| Compound | Symmetry | System | Method | Remark | Calculated energy gap [eV] | observed |
|---|---|---|---|---|---|---|
| gamma-TeO2 | - | biaxially strained by +0.75% in the (001) plane | HSE06@PBE | - | 4.05 | TeO2 (P41212): optical gap 3.69 eV (from a Tauc plot for an indirect gap, at room temperature, by diffuse reflectance, on a powder) |
| SnTiS4 | Pc, No. 7 | biaxially strained by -1.2% in the (001) plane | PBEsol | doubtful: the gap is so narrow that the bands may be crossed or inverted | 0.02 | - |